Computed values

- YCl4 in C2/m: r2SCAN+rVV10 shear modulus 3.4 GPa, Young's modulus 9.0 GPa, Poisson ratio 0.34, density 2.26 g/cm³, hydrostatic bulk modulus 5.7 GPa, universal anisotropy index 4.9
- Mo2MgBa3O9 in C2: r2SCAN+U field gradient Vzz (Mg) 0.159 ×10²¹ V/m², field gradient's asymmetry (Mg) 0.28, quadrupole coupling size (Mg) 0.764 MHz, highest NQR line (Mg) 0.226 MHz, field gradient Vzz (Mo) -4.48 ×10²¹ V/m², field gradient's asymmetry (Mo) 0.28
- RbBiCo2Cl8 in R-3: r2SCAN+U+rVV10 mean Bader charge (Rb) 0.90 e, mean Bader charge (Bi) 1.78 e, mean Bader charge (Co) 1.22 e, mean Bader charge (Cl) -0.64 e
- AuKO in I4/mmm: r2SCAN shifted to the HSE06 gap with spin–orbit coupling refractive index at long wavelengths 2.03, electronic permittivity 4.13, refractive index at 589 nm 2.13, birefringence at long wavelengths 0.184, birefringence at 589 nm 0.229, Abbe number 13
- IrFeNpU in F-43m: r2SCAN magnetisation 0.35 T, spin polarisation at Fermi level 81 %
- Cu2SiSe3 in Cmc2_1: r2SCAN shifted to the HSE06 gap refractive index at long wavelengths 2.91, electronic permittivity 8.47, refractive index at 589 nm 3.41, birefringence at long wavelengths 0.143, birefringence at 589 nm 0.322, onset of direct absorption at 1 per μm 1.79 eV
- Sn3Mn in Cmce: r2SCAN states at the Fermi level 0.48 per eV per atom
- ordered LiIn0.5Al0.5F3 in Imm2: HSE06 calculated least direct gap 5.36 eV, calculated band gap with spin-orbit coupling 5.04 eV
- C20H12F4N2 in P2_1/c: r2SCAN+rVV10 nearest neighbours (C–H) 1.08 Å, nearest neighbours (C–N) 1.28 Å, nearest neighbours (C–F) 1.34 Å, nearest neighbours (C–C) 1.38 Å
- MnNa2Cl4 in Pbam: r2SCAN+U electrons per atom (filled shells, Mn 3d) 5.2, band centre from the valence band top (filled shells, Mn 3d) -2.66 eV, electrons per atom (filled shells, Cl 3p) 5.7, band centre from the valence band top (filled shells, Cl 3p) -2.12 eV
- RuAcPN in P4/nmm: r2SCAN states at the Fermi level per eV per atom of its element (Ac 6d) 0.33, states at the Fermi level per eV per atom of its element (Ac 5f) 0.063, states at the Fermi level per eV per atom of its element (Ru 4d) 0.37, states at the Fermi level per eV per atom of its element (P 3p) 0.076, states at the Fermi level per eV per atom of its element (N 2p) 0.098
- fergusonite LaNbO4 in C2/c: HSE06 calculated least direct gap 5.43 eV, calculated band gap with spin-orbit coupling 5.37 eV; vs measured: optical gap = 4.35 eV (from a fit that allows for excitons, at an unstated temperature, by diffuse reflectance, on a powder)
- AgZrB in Cmcm: r2SCAN states at the Fermi level 0.30 per eV per atom
- Pu2Br3F2 in C2/m: HSE06 calculated least direct gap 0.36 eV
- NbP2Se8 in P-4n2: r2SCAN with spin–orbit coupling valence spin splitting 0.00 meV, conduction spin splitting 15 meV
- RhZn3Tl2F12 in C2/m: r2SCAN electron density of states mass 5.3 m_e, effective density of conduction states at 300 K 3.1e+20 per cm³, distance to the next conduction band of its spin 2.37 eV, distance to the conduction bottom of the other spin 2.28 eV, hole mass 1.5 m_e, hole density of states mass 3.3 m_e